Computed values

Compound & Space group & Case & Method & Remark & Result & experiment \\
\hline
LiBeP & R-3m & - & PBEsol & without LO-TO splitting & maximum zone-center phonon frequency (no LO-TO splitting) 539 cm^-1 & - \\
Ge$_2$InSbSe$_5$ & R3m & - & LDA & - & lowest zone-center optical phonon frequency (negative if imaginary) 27.32 cm^-1 & - \\
smithsonite (ZnCO3) & R-3c & - & TASK & - & calculated band gap E$_g$ 5.27 eV & - \\
CdZn$_5$Se$_6$ & P3m1 & - & HSE06 & - & calculated band gap E$_g$ 1.98 eV & CdZn5Se6 (alloy, F-43m): band gap 2.43 eV (295 K, free-exciton photoluminescence) \\
Cs$_2$OsO$_2$F$_4$ & C2/m & - & PBEsol & - & G$_H$ 10.28 GPa; E$_{VRH}$ 26.69 GPa; Γ-point frequency of the computational cell's topmost phonon branch 927.0 cm^-1; Poisson's ratio (Hill) 0.298; v$_L$ (polycrystal) 2.527 km s⁻¹; v$_t$ (polycrystal) 1.355 km s⁻¹ & - \\
Y$_2$Lu$_2$O & P4/mmm & - & PBEsol & - & volume per atom 22.3 Å³ per atom & - \\
Mg$_2$ScNbO$_6$ & Fm-3m & - & DD-r2SCANH & - & calculated band gap E$_g$ 3.20 eV & - \\
ordered Ba$_{0.5}$Sr$_{0.5}$CuP & P-3m1 & - & HSE06 & - & volume per atom 22.2 Å³ per atom & - \\
CoSn$_2$ & Fm-3m & +0.5% biaxial strain in the (001) plane & PBEsol & - & lowest zone-center optical phonon frequency (negative if imaginary) 141.6 cm^-1 & - \\
BaAlGaB$_2$O$_7$ & R3 & +1.2% uniaxial strain along [11-20] & r2SCAN & - & energy difference ΔE with respect to the unstrained lattice 0.723 meV per atom; uniaxial stress (tension positive) 1.374 GPa & - \\
SnPtO$_4$ & Cmmm & - & MACE-MPA-0 (machine-learned potential) & - & formation energy -1.19 eV/atom & - \\
CaZrPd$_2$ & P4/mmm & - & vdW-DF-cx & doubtful: it includes the strain energy of another functional's geometry & formation energy -0.67 eV/atom & - \\
MgBeZn$_2$S$_4$ & R3m & - & r2SCAN & without LO-TO splitting & maximum zone-center phonon frequency (no LO-TO splitting) 602 cm^-1 & - \\
Ti$_4$CN$_3$ & Pmmm & - & r2SCAN & - & electron-phonon coupling constant λ 0.599; electron MFP at 300 K 4.714 nm & - \\
ordered PtSe$_{1.5}$Te$_{0.5}$ & P3m1 & - & rVV10 & without LO-TO splitting & maximum zone-center phonon frequency (no LO-TO splitting) 200 cm^-1 & - \\
3C-SiC & - & +4.5% biaxial strain in the (111) plane, other dimensions held & HSE06 & - & calculated band gap E$_g$ 2.05 eV & unstrained SiC (β (cubic, 3C), F-43m): band gap 2.3 eV \\
Ca$_2$Zn$_2$Al & Immm & - & r2SCAN & without LO-TO splitting & maximum zone-center phonon frequency (no LO-TO splitting) 281 cm^-1 & - \\
Ag2InGaTe4 & I-4 & - & r2SCAN & without LO-TO splitting & maximum zone-center phonon frequency (no LO-TO splitting) 194 cm^-1 & - \\
WRu & Pmma & - & PBEsol & - & density 16.27 g/cm3; average nearest-neighbour interatomic distance 2.673 angstrom; unit-cell parameter a 4.387 angstrom; lattice constant b 2.808 angstrom; length of lattice vector c 4.720 angstrom; average nearest-neighbor distance at the 12-coordinate Ru site 2.743 angstrom & - \\
SrSnO3 & Cmcm & -1.6% uniaxial strain along [100] & r2SCAN & - & unit-cell parameter a 3.136 angstrom; lattice constant b 10.82 angstrom; length of lattice vector c 7.715 angstrom; density 6.450 g/cm3; average nearest-neighbour interatomic distance 2.163 angstrom; shortest center-to-vertex distance in the Sr coordination polyhedron 2.485 angstrom & unstrained SrSnO3 (perovskite, Pnma): density 6.434 g/cm³ (from unit-cell volume) \\
TlCdBiCl6 & P312 & - & HSE06 & - & calculated band gap E$_g$ 4.43 eV & - \\
Li$_2$TeBr$_4$I$_2$ & I4/m & - & PBEsol & - & directionally averaged hole effective mass (harmonic mean) 0.090 m_0 & - \\
ordered Ga$_{0.25}$Sc$_{0.25}$In$_{0.5}$N & Cm & +2% biaxial strain in the (100) plane & DD-r2SCANH & - & calculated band gap E$_g$ 2.09 eV & - \\
NaTaN$_2$ & I-42d & - & PBEsol & - & total (electronic + ionic) dielectric constant 10.5 & - \\
LuCuGe & P6$_3$/mmc & - & PBEsol+D3(BJ) & doubtful: it includes the strain energy of another functional's geometry & formation energy -0.68 eV/atom & - \\
AuAlSeS & P2 & - & PBEsol & - & directionally averaged hole effective mass (harmonic mean) 0.363 m_0; G$_H$ 29.95 GPa; E$_{VRH}$ 79.09 GPa; Γ-point frequency of the computational cell's topmost phonon branch 428.9 cm^-1; E$_{mix}$ (ref. AuAlS$_2$ and AuAlSe$_2$, both P2/c) 7.627 meV per atom; Poisson's ratio (Hill) 0.321 & - \\
ordered Sn$_{0.25}$Si$_{0.75}$ & R3m & - & QSGW & - & calculated band gap E$_g$ 0.78 eV & - \\
Mg6ZnGa & I4/mmm & - & HSEsol & - & DOS within ~0.2 eV of E$_F$ 0.330 states/eV per atom & - \\
ordered Ba$_{0.5}$Sr$_{0.5}$F & R-3m & +3% biaxial strain in the (0001) plane, other dimensions held & HSE06 & without LO-TO splitting & maximum zone-center phonon frequency (no LO-TO splitting) 265 cm^-1 & - \\
1T-VSe$_2$ & - & -1.6% biaxial strain in the (0001) plane & LDA & - & DOS within ~0.2 eV of E$_F$ 0.818 states/eV per atom; mean magnitude of the group velocity on the Fermi surface 2.909 10⁵ m/s; highest spin moment of any atom 0.000 Bohr magnetons & - \\
TiW$_2$ & Fd-3m & - & PBEsol+DMFT & - & long-time d-shell moment in the paramagnet (maximum over sites) 0.059 Bohr magnetons; highest instantaneous on-site magnetic moment of the d electrons 1.593 Bohr magnetons; quasiparticle mass enhancement factor m*/m$_b$ 1.064 & - \\
LiYAuTl & F-43m & - & r2SCAN & doubtful: the gap is so narrow that the bands may be crossed or inverted & calculated minimum direct energy gap 1.052 eV & - \\